CuSeO3 (cupric selenite) (space group P-1), under an applied pressure of 8 GPa by HSE06+D3(BJ) (remark: not the ground state) => computed energy band gap 2.9 eV [experiment: CuSeO3 (phase not stated) at ambient pressure: band gap = 3.9 eV]
GeClBr (space group C2/m) by LDA => computed energy band gap 2.1 eV
Ru2GaV (space group P4/mmm) by HSE12s => computed energy band gap 0.0 eV
ordered RaBa1.5Sr0.5Se3 (space group Cm) by r2SCAN => computed energy band gap 2.5 eV
CuKTe (space group P6_3/mmc) by PBEsol0 => computed energy band gap 2.1 eV
WMoSe4 (space group Cm) by GFN1-xTB (tight binding) (remark: doubtful: it relaxed to a cell whose proportions differ from the given one's by over 8%) => computed energy band gap 1.2 eV [experiment: Mo0.5W0.5Se2 (monolayer, P63/mmc): optical gap = 1.57 eV (monolayer, 300 K, photoluminescence)]
In3GaAlSb5 (space group R3m) by HSE06 => computed energy band gap 0.3 eV
PbSn2Si (space group R3m) by PBEsol => computed energy band gap 0.0 eV